First-principles data

| formula | space group | case | method | remark | mean electron effective mass [electron masses] | experiment |
|---|---|---|---|---|---|---|
| zinc(II) carbonate | R-3c | on the lattice of CdCO3 | DFT (r2SCAN) | - | 0.57 | - |
| wurtzite BAs | P63mc | - | GFN1-xTB (tight binding) | - | 0.51 | - |
| niningerite (magnesium monosulfide) | - | - | LDA (VWN) | - | 0.34 | - |
| InBN<sub>2</sub> | P-4m2 | - | DFT-PBE | - | 0.16 | - |
| antifluorite dilithium selenide | - | - | LDA+SOC | - | 0.36 | - |
| CaWO4 | I41/a | - | GLLB-SC | - | 4.97 | - |
| Sr<sub>3</sub>Ga<sub>3</sub>Si<sub>2</sub>GeH<sub>3</sub> | R3 | - | DFT (LDA) | doubtful: the gap is so narrow that the bands may be inverted | 0.29 | - |
| magnesium monoxide | - | -3.6% biaxial strain in the (111) plane, other dimensions held | WC | - | 0.37 | - |
| Ge<sub>3</sub>Si | P-4m2 | - | DFT-PBEsol | doubtful: the gap is so narrow that the bands may be inverted | 0.10 | - |
| vacancy-ordered double perovskite Rb2TiCl6 | Fm-3m | - | DFT-PBE | doubtful | 2.51 | - |
| 3C-carborundum | F-43m | +1% uniaxial strain along [110] | PBE+D3(BJ) | doubtful: the result may have an error that comes from the set-up or the analysis | 0.29 | unstrained SiC (zincblende, F-43m): electron mass = 0.31 m_e |
| B3 aluminum monophosphide | - | - | DFT-PBEsol | - | 0.32 | - |
| GaB2N2P | P3m1 | - | DFT (r2SCAN) | - | 0.41 | - |
| HgZn<sub>2</sub>SeTe<sub>2</sub> | I-4m2 | - | rSCAN | - | 0.06 | - |
| rubidium silicofluoride | Fm-3m | - | DFT-PBE | - | 0.54 | - |
| MgGeO<sub>2</sub> | R-3m | - | DFT (r2SCAN) | - | 0.52 | - |
| aluminium arsenide | - | -2% biaxial strain in the (111) plane | DFT-PBE | - | 0.32 | unstrained AlAs (F-43m): electron mass = 0.34 m_e (300 K, density-of-states, per valley) |
| Li2O | Fm-3m | - | DFT-PBEsol | - | 0.51 | - |
| Ca<sub>4</sub>S<sub>3</sub>O | Pm-3m | - | DFT (LDA) | - | 0.39 | - |
| NaCl-type calcium monoselenide | - | at 3 GPa | DFT (r2SCAN) | - | 0.38 | - |
| gallium monophosphide | - | - | SCAN | - | 0.32 | electron mass = 0.35 m_e (zincblende) |
| rutile magnesium difluoride | - | at 4 GPa | PBE+D3(BJ) | - | 0.53 | - |
| zincblende zinc monoxide | - | +1.2% uniaxial strain along [110] | DFT-PBE | - | 0.12 | unstrained ZnO (P63mc): electron mass = 0.27 m_e (mean value) |
| bismuth oxyselenide | I4/mmm | - | DFT-PBE | - | 0.17 | electron mass = 0.37 m_e (along c) |
| Mg3STe2 | I-4m2 | - | GLLB-SC | - | 0.29 | - |
| ZnSe | F-43m | on the lattice of ZnS | PW91 | - | 0.12 | unstrained ZnSe (cubic, F-43m): electron mass = 0.16 m_e |
| Cu2SiO3 | Cmc21 | - | DFT-PBEsol | - | 0.72 | - |
| CaMg<sub>2</sub>Sb<sub>2</sub> | P-3m1 | -1.5% biaxial strain in the (0001) plane | WC | - | 0.30 | - |
| rock-salt SrS | Fm-3m | -1.5% biaxial strain in the (001) plane | PBE+D3(BJ) | doubtful | 0.41 | - |
| sodium indate | R-3m | - | DFT-PBEsol | - | 0.27 | - |
| zinc-blende InP | F-43m | -1.2% uniaxial strain along [111] | DFT-PBEsol | - | 0.05 | unstrained InP (F-43m): electron mass = 0.079 m_e |
| antifluorite Li2Te | Fm-3m | - | PBE+D3(BJ) | - | 0.35 | - |